First-principles data

We ran r2SCAN on the (11-20) surface of ZnGeO3 ilmenite (t_film = 10.0 Å) (remark: doubtful: it includes the strain energy of another functional's geometry) and found that its surface energy is 1.40 J/m^2.
When W3Nb2 [#69] is calculated with r2SCAN, the density of states N(E) averaged over approximately E_F ± 0.2 eV is 0.514 states/eV per atom.
We ran PBE+D3(BJ) on a phosphorus substitutional on selenium (P(Se)) (site 4 of 4) in TaSSe [#156] (site fraction 1/12) and found that its substitutional energy is 1.36 eV.
When rock-salt PbS is calculated with PET-OMat-S (machine-learned potential), the volume per atom is 27.0 Å3/atom. Measurements on PbS (Fm-3m) find a volume of 25.98 Å³/atom (200 K, diffraction).
When A15 Nb3Al [Pm-3n] is calculated with PBEsol, the density of states N(E) averaged over approximately E_F ± 0.4 eV is 1.251 states/eV per atom.
When AlCu [P-6m2] is calculated with PBEsol, the ΔH_f is -0.13 eV atom⁻¹. When AlCu (η2, C2/m) is measured, the formation enthalpy is -39.9 kJ/mol.
When the (11-20) surface of HgPbS2 [#160] (t_film = 4.1 Å) is calculated with PBEsol, the electron affinity (EA) is 3.43 eV.
When neutral antisite bismuth on the antimony sublattice (Bi(Sb)) in a sheet of BiSbSe2Te (supercell of 20 atoms) is calculated with PBE0@PBE, the electron affinity (EA) is 4.10 eV.
When ZnSiCS [R3m] is calculated with PBEsol, the ΔH_f is -0.19 eV atom⁻¹.
We ran optB86b-vdW on the neutral tungsten self-interstitial (W(i)) in MoW2NbS8 [#187] (36-atom cell, chemical potentials of the pure elements) (remark: doubtful: it includes the strain energy of another functional's geometry) and found that its formation energy is 3.20 eV.
When the (11-20) surface of α-GeTe [R3m] (10.4 Å film) is calculated with MACE-MPA-0 (machine-learned potential), the surface energy is 0.31 J/m^2.
We ran PBEsol on the (100) surface of AlIn4P2As3 [#5] (t_film = 9.4 Å) and found that its mean nearest-neighbour (NN) spacing is 2.517 Å, its extent of the slab's atomic coordinates along the surface normal is 9.181 Å and its separation of the closest pair of atoms is 2.373 Å.
When the neutral oxygen vacancy (V(O)) (site 4 of 5) in TiSrGeO5 [#14] (supercell of 32 atoms) is calculated with PBEsol, the net spin magnetisation per cell is 1.945 μ_B and the maximum site-projected spin moment is 0.368 μ_B.
We ran PBE on GaIn5PSbAs4 [#8] and found that its volume per atom is 29.1 Å3/atom.
When an atomically thin sheet of PtZrS2Se2 [#6] (1-layer) is calculated with PBE+D3(BJ) (remark: doubtful), the electron affinity (EA) is 4.87 eV.
When a neutral F interstitial in InVC2 [R3m] (28-atom cell) is calculated with PBEsol, the greatest distance moved by any host atom is 0.276 Å.
When a neutral C vacancy (site 3 of 3) in NaLiC2 [C2] (24-atom cell) is calculated with PBE, the average outward displacement of the defect's nearest neighbors is -0.213 Å and the greatest distance moved by any host atom is 0.643 Å.
We ran rev-vdW-DF2 on neutral antisite arsenic on the bismuth sublattice (As(Bi)) in Ga2AsBi [#115] (32-atom cell, chemical potentials of the pure elements) (remark: doubtful: it includes the strain energy of another functional's geometry) and found that its formation energy is -0.68 eV.
When the (0001) surface of beta-Si3N4 (t_film = 4.4 Å) is calculated with PBE, the valence band maximum below the vacuum level is 5.86 eV.
We ran PBE0@PBE on a (100) slab of BaHCl (about 9 Å thick, with lead in place of the outermost barium) and found that its valence band maximum below the vacuum level is 5.80 eV.
We ran PBEsol on MgCdZnO3 [P3m1] and found that its elastic stiffness c33 is 221.6 GPa and its elastic stiffness c44 is 20.35 GPa.
We ran r2SCAN on a zinc substitutional on silicon (Zn(Si)) in cubic V3Si (25% Zn doping) (remark: doubtful) and found that its density of states N(E) averaged over approximately E_F ± 0.4 eV is 1.186 states/eV per atom.
When Al3Ga3Ni2Pt2 [#6] is calculated with LDA, the volume per atom is 14.4 Å3/atom.
We ran HSE06 on SiGe [I-4m2] and found that its theoretical bandgap energy is 1.06 eV. In experiments on Si0.5Ge0.5 (alloy, amorphous), the optical gap is 1.45 eV (film, hydrogenated a-Si,Ge:H, about 50 at.% Ge, glow discharge, Tauc plot).
When the (010) surface of Cd3SeTe2 [#44] (t_film = 6.9 Å) is calculated with PBE, the valence band maximum below the vacuum level is 5.43 eV.
We ran LDA on the neutral tantalum self-interstitial (Ta(i)) in AlTa [#123] (supercell of 32 atoms) and found that its density of states N(E) averaged over approximately E_F ± 0.4 eV is 0.529 states/eV per atom.
We ran HSE06@PBE on perovskite MgKF3 and found that its theoretical largest E_g near the Fermi energy is 9.535 eV and its theoretical highest occupied to lowest unoccupied eigenvalue gap is 9.535 eV.
We ran PBEsol on the neutral titanium vacancy (V(Ti)) (site 2 of 2) in Ti2ZrHfO8 [#119] (supercell of 36 atoms) and found that its net spin magnetisation per cell is 3.999 μ_B and its maximum site-projected spin moment is 0.611 μ_B.
We ran MACE-MPA-0+D3(BJ) (machine-learned potential) on neutral lithium in an interstitial position (Li(i)) in 2H-MoSe2 (supercell of 24 atoms, under molybdenum-rich conditions) and found that its formation energy is -1.33 eV.
When a phosphorus substitutional on selenium (P(Se)) (site 2 of 4) in W3TaSe8 [#187] (4.17% P doping) is calculated with PBE+D3(BJ), the a-axis lattice constant is 3.318 Å, the unit-cell edge length c is 25.27 Å, the ⟨d⟩ from the doped site to its 3 NNs is 2.420 Å and the relative change in mean atomic volume is -0.694 %.
We ran PBE+D3(BJ) on an atomically thin sheet of Hf2P3I3 [#6] (1-layer) and found that its density of states N(E) averaged over approximately E_F ± 0.2 eV is 0.242 states/eV per atom.
When the neutral molybdenum vacancy (V(Mo)) (site 2 of 2) in Mo2PbCaO8 [#82] (supercell of 24 atoms) is calculated with PBEsol, the net spin magnetisation per cell is 2 μ_B and the maximum site-projected spin moment is 0.654 μ_B.